First-principles data

Within vdW-DF3-opt2, hcp Ru is found to have a bulk modulus of 331 GPa. As measured, Ru (P63/mmc) has a bulk modulus of 321 GPa. FeOCl in #59 was studied in vdW-DF-cx, where its spin moment of Fe equals 3.36 μB. monoclinic NiP2 in #15 (at the r2SCAN geometry) was studied in mBJ, where its calculated band gap equals 0.53 eV. When it is measured, the band gap is 0.5 eV (monoclinic, polycrystal, thermal gap extrapolated to 0 K, resistivity vs temperature). CsBi4Te6 in #12 was studied in B3LYP (remark: it relaxed far from the starting structure), where its energy of formation equals -0.39 eV per atom. Within MS2, Re2P in Pnma is found to have a volume of 13.4 Å³ per atom. In the lab, Re2P (Pnma) shows a volume of 13.62 Å³/atom (diffraction). Within PET-MAD, harmonic, on a structure that the potential relaxed and DFT didn't, WTe2 in Pmn21 (remark: without LO-TO splitting) is found to have a top optical phonon of 231 cm⁻¹. spinel FeCr2S4 in #227 was studied in revPBE+D3 (remark: D3 may have made this false), where its volume equals 17.3 Å³ per atom. In experiments on it, the volume is 17.83 Å³/atom (diffraction). Within revTPSS, chalcopyrite CuAlSe2 in #122 is found to have a lattice constant a of 5.587 Å and a lattice constant c of 11.047 Å. Experiment gives it a = 5.617, c = 10.92 Å (chalcopyrite, 298 K). chalcopyrite AgInS2 in #122 was studied in B3LYP, where its calculated band gap equals 1.69 eV. Experimentally, it has a band gap of 1.9 eV (chalcopyrite, 298 K, low-temperature form). orthorhombic BeSiN2 was studied in r2SCAN+D4, where its isotropic shear modulus equals 191 GPa, its isotropic Young's modulus equals 452 GPa, its isotropic Poisson's ratio equals 0.186, its elastic constant C11 equals 535 GPa, its elastic constant C12 equals 127 GPa and its elastic constant C13 equals 80.2 GPa. Within r2SCAN+rVV10, NiWO4 in #13 (remark: with HSE06's ε∞) is found to have a highest phonon at Γ with LO-TO splitting of 901 cm⁻¹. rutile TiO2 in #136 was studied in revPBE+D3, where its elastic constant C33 equals 478 GPa, its elastic constant C44 equals 118 GPa and its elastic constant C66 equals 229 GPa. As measured, it has a C33 of 484 GPa (rutile, single crystal, 298 K, adiabatic), a C44 of 124 GPa (rutile, 298 K) and a C66 of 194.8 GPa (rutile, single crystal, 298 K, adiabatic).